First-principles data

monoclinic Sc3S4 [C2/m, No. 12], -2.25% biaxial strain in the (010) plane by DFT (LDA) → density of states within about 0.2 eV of the Fermi level 0.294 states/eV per atom
fcc NpH2, +2.4% biaxial strain in the (001) plane, other dimensions held by DFT-PBEsol (remark: not the ground state) → mean distance to the nearest neighbour 2.263 Å, shortest distance from Np to its first shell of neighbours 2.263 Å, longest distance from Np to its first shell of neighbours 2.263 Å
willemite-type Zn2GeO4 by DFT-HSE06 → lattice constant a 14.30 Å, lattice constant c 9.552 Å, density 4.726 g/cm³, mean distance to the nearest neighbour 1.809 Å, shortest distance from Zn to its first shell of neighbours 1.947 Å, longest distance from Zn to its first shell of neighbours 1.986 Å; vs measured: a = 14.233, c = 9.526 Å (undoped, XRD Rietveld refinement), density = 4.82 g/cm³ (hexagonal)
VWAl [P3m1] by rev-vdW-DF2 → volume 14.6 Å³/atom
tetragonal AgGaS2, +1.6% biaxial strain in the (100) plane by r²SCANh → calculated smallest direct gap 2.142 eV; vs measured: unstrained AgGaS2 (I-42d): band gap = 2.7 eV (300 K, thermal gap)
PtF4 [I41md] by DFT-PBEsol → volume 13.0 Å³/atom; vs measured: PtF4 (Fdd2): volume = 12.71 Å³/atom (293 K, diffraction)
tetragonal La2Mg5Si3 [P4mm, No. 99] by BEEF-vdW → reflectance at 589 nm 53.73 %, refractive index at 589 nm 3.532, extinction coefficient at 589 nm 3.162, refractive index at 193 nm 0.652, extinction coefficient at 193 nm 2.075
trigonal Ge2PbS3 [P-3m1, No. 164] by WC → formation energy -0.36 eV/atom